At the optB86b-vdW level, As2BaSc2 in No. 139 shows a volume of 26.2 Å³/atom.
At the r2SCAN+D3(BJ)-ATM level, S2SeTe2Zn5 in No. 160 shows a volume of 23.4 Å³/atom.
At the DFT (PBEsol) level, InGaB2As3Sb in Cm shows a volume of 19.9 Å³/atom.
At the r2SCAN+SOC level, CuMgPtZn3 in No. 38 shows a volume of 15.4 Å³/atom.
According to SevenNet-0 (machine-learned potential), AsIrTe in No. 31 (+2% (100) biaxial strain) has a volume of 21.3 Å³/atom.
At the optB88-vdW level, Cl3Te in No. 8 shows a volume of 29.6 Å³/atom.
According to DFT (PBEsol), Br4Na2Sr in No. 12 has a volume of 31.9 Å³/atom.
According to HSE06 hybrid DFT, AuCuIn2Te4 in No. 82 has a volume of 31.9 Å³/atom.
According to HSE06 hybrid DFT, Ni2Pt7 in No. 162 (+2.4% (11-20) biaxial strain) (remark: doubtful) has a volume of 15.0 Å³/atom.
According to r2SCAN meta-GGA, CdHgS4SnZn in No. 6 has a volume of 26.6 Å³/atom.
At the DFT (PBEsol) level, CdSSe2TeZn3 in No. 1 (under uniaxial strain of +0.8% in the [001] direction) shows a volume of 24.2 Å³/atom.
According to HSE06 hybrid DFT, eta-AuSn4 in No. 68 has a volume of 25.4 Å³/atom. As measured, AuSn4 (Aea2) has a volume of 24.84 Å³/atom (diffraction).
According to HISS, AsBi3Sn2Zn2 in No. 5 has a volume of 31.5 Å³/atom.
At the SevenNet-0 (machine-learned potential) level, B20 RuSi (+1.5% (001) biaxial strain) shows a volume of 13.1 Å³/atom.
According to PET-OMat-S (machine-learned potential), TiFeNiAl in F-43m (+3% biaxial strain in the (001) plane) has a volume of 12.9 Å³/atom.
At the r2SCAN meta-GGA level, O8SnSr4Ti in No. 12 shows a volume of 14.2 Å³/atom.